Calculated properties

the Er-Hf compound ErHf (P-6m2, #187) was studied in PET-OMat-S (machine-learned potential), where its lowest Γ-point phonon frequency excluding acoustic modes (imaginary reported as negative) equals 81.59 1/cm.

magnesium zinc oxide (MgZnO2) (P3m1, #156) (-2% biaxial strain parallel to (0001)) was studied in DFT-PBE, where its calculated lowest direct band-gap energy E_dir equals 1.626 eV. When MgZnO2 (alloy, P63mc) is measured, the band gap is 4.5 eV (film).